First-principles data

Compound  Space group  System  Functional  Result  experiment
C6H6N4O2  P-1  ε_biax = +3% in the (001) plane  DFT-r2SCAN  calculated band gap 2.77 eV  -
α-Zn2V2O7  C2/c  -  DFT-r2SCAN  lattice constant a 7.471 Å; lattice constant b 8.284 Å; lattice constant c 10.12 Å; density 3.933 g/cm³; mean distance to the nearest neighbour 1.746 Å; β of the conventional cell 111.6 °  a = 7.428, b = 8.329, c = 10.089 Å (alpha, monoclinic, 300 K, powder XRD, on the paper's own axes)